| Formula | Space group | Case | Functional | Remark | Result | observed |
|---|---|---|---|---|---|---|
| Y2Pt | Pnma | - | r²SCAN | - | DOS within ~0.4 eV of EF 0.895 states/eV per atom | - |
| Cs3K2AuAs2 | R-3m | - | HSE | - | theoretical band gap Eg 1.48 eV | - |
| LuFeSi | Cmcm | - | PET-OMat-S (machine-learned potential) | without LO-TO splitting | highest-frequency Γ mode without LO–TO splitting 340 1/cm | - |
| VNb2CN2 | P-3m1 | - | GGA-PBEsol | - | mean atomic volume 10.0 A^3/atom | - |
| FeCo2Sn | P4/mmm | -1.6% (001) biaxial strain | PBEsol+SOC | - | magnetization M 1.25 Bohr magnetons per atom | FeCo2Sn (Fm-3m): saturation moment per atom = 1.295 μB (film, 5 K, magnetometry) |
| In2Ga3Al2P7 | R3m | +1.5% uniaxial strain along [1-100], other dimensions held | optB88-vdW | - | theoretical band gap Eg 0.99 eV | - |
| SrPt2O6 | P-31m | - | r²SCAN | - | E_form -1.15 eV/atom | - |
| ScGaAl2P4 | C2/m | - | GGA-PBEsol | - | theoretical band gap Eg 0.00 eV | - |